Calculated properties

periclase (magnesium oxide), +2% uniaxial strain along [001]; rigid-ion Morse (force field); volume: 9.6 Å³/atom; vs expt.: unstrained MgO (Fm-3m): volume = 9.33 Å³/atom (298 K, diffraction)
In4Al2P3Sb3 (space group P3m1); PBEsol; volume: 28.1 Å³/atom